Computed values

Sb2O3 in P21/m, #11, pressurized to 8 GPa by PET-OMat-S+D3(BJ) (machine-learned potential) => V/N 14.4 Å^3/atom [experiment: Sb2O3 (Fd-3m) at ambient pressure: volume = 17.34 Å³/atom (diffraction)]
RhFeReGe in F-43m, #216 by r2SCAN (remark: doubtful; without LO-TO splitting) => highest phonon wavenumber at q = 0 (without LO–TO splitting) 198 1/cm
AlCoRhMn in P-42m, #111 by HSE06 (remark: doubtful: it includes the strain energy of another functional's geometry) => energy per atom referenced to the F-43m atomic arrangement 16.79 meV atom⁻¹
PdPt5S12 in C2/m, #12, uniaxially strained by +0.8% along [100] by r²SCAN+D3(BJ) (remark: doubtful) => m_h* (harmonic average over directions) 1.676 m_e
Ni2Co7 in P-31m, #162 by PBEsol+SOC => magnetization M 1.40 Bohr magnetons per atom
MoAu5 in P-62m, +1% biaxial strain in the (0001) plane by r2SCAN => out-of-plane strain ε_⊥ for the (0001) orientation -0.965 %
Bi3Cd4Cs in P4/mmm, #123, +2.4% strain along the [110] axis, no transverse cell relaxation by r²SCAN-L => calculated band gap 0.00 eV
Ca2NiPtO6 in P-3m1 by mBEEF => ΔH_f -1.76 eV per atom
cubic CdRbF3 in Pm-3m, #221 by HSE06 => unit-cell parameter a 4.457 Å, density ρ 4.780 g cm⁻³, mean NN distance 2.413 Å [experiment: a = 4.398 Å, density = 4.971 g/cm³ (perovskite (cubic), 298 K, X-ray)]
Zr3Si5C8 in P3m1, #156 by r2SCAN => electron effective mass m* 0.87 m_e
NbWS4 in P2/m by r²SCAN+rVV10 => DOS within ~0.2 eV of E_F 0.515 states/eV per atom
SnMg4Se2Te3 in R3m, #160 by PET-OMAD-S (machine-learned potential) => lowest ω_opt(Γ) (< 0 if imaginary) 46.37 1/cm